Simulation summary

- LiMnSbO (Pmma): DFT-PBEsol net magnetic moment μ 0.00 Bohr magnetons per atom
- Fe2AsI (R3m), at 4.5 GPa: DFT (LDA) net magnetic moment μ 0.46 Bohr magnetons per atom
- W2FeB2 (P4/mbm): TPSS net magnetic moment μ 0.35 Bohr magnetons per atom
- V4O9 (Pnma), +1% uniaxial strain along [010]: DFT-r2SCAN net magnetic moment μ 0.15 Bohr magnetons per atom
- EuPt4Ag (F-43m): DFT-r2SCAN (remark: not the ground state) net magnetic moment μ 1.13 Bohr magnetons per atom
- Mn2Ag5Ga (Pbam): r2SCAN+rVV10 (remark: not the ground state) net magnetic moment μ 1.05 Bohr magnetons per atom
- CoRhCl6 (R-3): DFT (LDA) net magnetic moment μ 0.44 Bohr magnetons per atom
- ErSeBr (Pmmn): MS-B86bl (remark: not the ground state) net magnetic moment μ 1.00 Bohr magnetons per atom
- PuGa (R-3m): r2SCAN+SOC (remark: not the ground state) net magnetic moment μ 2.11 Bohr magnetons per atom
- Ni3Cu2 (R-3m): TM net magnetic moment μ 0.33 Bohr magnetons per atom
- inverse Heusler Mn2CoAl (F-43m): DFT-PBEsol (remark: doubtful) net magnetic moment μ 0.50 Bohr magnetons per atom [experiment: saturation moment per atom = 0.5 μB (polycrystal, 5 K, SQUID magnetometry)]
- VFeCoGa (F-43m), uniaxial ε_[001] = +1.6%, ε⊥ = 0: DFT-r2SCAN (remark: doubtful) net magnetic moment μ 0.29 Bohr magnetons per atom